revTPSS run on GaAl₂BN₄ in I4̄2m, under biaxial strain of +1.6% in the (100) plane finished: average electron effective mass = 0.40 m0
DFT (LDA) run on zincblende indium phosphide in F4̄3m finished: average volume per atom = 25.1 Å³ per atom; vs expt.: volume 25.41 Å³/atom (diffraction)
DFT-PBEsol run on rocksalt titanium carbide (remark: without LO-TO splitting) finished: highest optical phonon frequency at Γ = 540 cm⁻¹
DFT-PBEsol run on 6H-silicon carbide in P6₃mc, under biaxial strain of +0.8% in the (112̄0) plane finished: strain component in the direction normal to (112̄0) = -0.263 %
PET-OMAD-S (machine-learned potential) run on RbAg3Cl4 in Pm-3m finished: Hill-averaged shear modulus G_H = 10.12 GPa, VRH-averaged elastic modulus E = 27.73 GPa, maximum phonon frequency at Γ (simulation cell) = 282.8 cm⁻¹, Hill-averaged Poisson ratio = 0.370, longitudinal acoustic velocity (polycrystalline average) = 3.171 km s⁻¹, polycrystalline transverse sound velocity = 1.442 km s⁻¹
DFT-PBEsol run on TiWRuAl in F4̄3m (remark: doubtful: the cell is unstable against strain in DFT) finished: elastic tensor component C11 = 188.1 GPa, elastic tensor component C12 = 221.3 GPa, elastic tensor component C44 = 62.15 GPa
DFT (LDA) run on PtMg in P213 finished: electronic DOS in a window of about ±0.2 eV centered on the Fermi energy = 0.372 states/eV per atom
DFT (LDA) run on Mg₂Cd in Fm3̄m, keeping the Mg₂Sn lattice finished: theoretical electronic band gap = 0.00 eV
DFT-PBEsol run on rutile magnesium fluoride, at 4 GPa (remark: without LO-TO splitting) finished: highest optical phonon frequency at Γ = 529 cm⁻¹; vs expt.: MgF2 (P42/mnm) at ambient pressure: highest zone-centre phonon 515 cm⁻¹ (polarized Raman scattering at room temperature)
DFT-PBEsol run on omega-phase titanium, at 3 GPa (remark: doubtful: the average over energy may be far from the value at the Fermi level itself, and can even change the other way) finished: electronic DOS in a window of about ±0.2 eV centered on the Fermi energy = 0.954 states/eV per atom
DFT-r2SCAN run on AgSb in P6̄m2 (remark: without LO-TO splitting) finished: highest optical phonon frequency at Γ = 117 cm⁻¹
DFT-PBE run on fluorite-type lutetium dihydride, at 2 GPa finished: electronic DOS in a window of about ±0.2 eV centered on the Fermi energy = 0.191 states/eV per atom, mean magnitude of the group velocity on the Fermi surface = 7.271 10⁵ m/s
DFT (LDA) run on ordered CdTe₀.₇₅Se₀.₂₅ in Cm (remark: doubtful: it includes the strain energy of another functional's geometry) finished: mixing energy relative to CdSe and CdTe in the P63mc structure = 11.92 meV atom⁻¹
PBE+SOC run on AgAl in P3̄m1 (remark: doubtful) finished: electronic DOS in a window of about ±0.2 eV centered on the Fermi energy = 0.249 states/eV per atom
DFT-r2SCAN run on rocksalt cesium fluoride, under biaxial strain of -1% in the (001) plane finished: crystal density = 4.708 g/cm3, mean NN distance = 2.977 Å, shortest bond length from F to its first coordination sphere = 2.977 Å, longest F–neighbour distance in the first coordination sphere = 3.023 Å, strain component in the direction normal to (001) = 0.519 %; vs expt.: unstrained CsF (B1, Fm-3m): density 4.5 g/cm³
DFT-r2SCAN run on β-tin, under biaxial strain of +1% in the (001) plane finished: bulk resistivity × MFP, basal plane = 8.237 10⁻¹⁶ Ω m², ρλ figure of merit for c-axis transport = 9.739 10⁻¹⁶ Ω m², ΔE vs. the undeformed cell = 1.952 meV atom⁻¹, average in-plane stress (tensile positive) = 1.120 GPa
DFT-PBE run on cubic rhenium trioxide finished: average volume per atom = 13.3 Å³ per atom; vs expt.: volume 13.02 Å³/atom (diffraction)
SevenNet-0 (machine-learned potential) run on L12 Ni3Ge in Pm-3m, at 4 GPa finished: average volume per atom = 11.1 Å³ per atom
WC run on TiWN₂ in P6̄m2, keeping the HfWN₂ lattice finished: electronic DOS in a window of about ±0.2 eV centered on the Fermi energy = 0.148 states/eV per atom
DFT-PBEsol run on beryllium molybdate (BeMoO₄) in I4̄ (remark: doubtful) finished: average electron effective mass = 3.96 m0
DFT-PBE run on tantalum phosphide (TaP) in P6₃/mmc (remark: doubtful) finished: mean magnitude of the group velocity on the Fermi surface = 3.740 10⁵ m/s
HSE06@PBE run on gallium trichloride (GaCl₃) in R3̄c finished: theoretical electronic band gap = 2.93 eV
DFT-PBEsol run on GaAlN2 in P4/mmm, +2.4% biaxial strain in the (001) plane finished: a-axis length = 2.996 Å, c lattice constant = 4.062 Å, crystal density = 5.678 g/cm3, mean NN distance = 2.031 Å, shortest bond length from Ga to its first coordination sphere = 2.031 Å, longest Ga–neighbour distance in the first coordination sphere = 2.119 Å
DFT-PBEsol run on Y2C in R-3m, +4.5% biaxial strain in the (0001) plane finished: average volume per atom = 23.9 Å³ per atom; vs expt.: unstrained Y2C (R-3m): volume 22.71 Å³/atom (diffraction)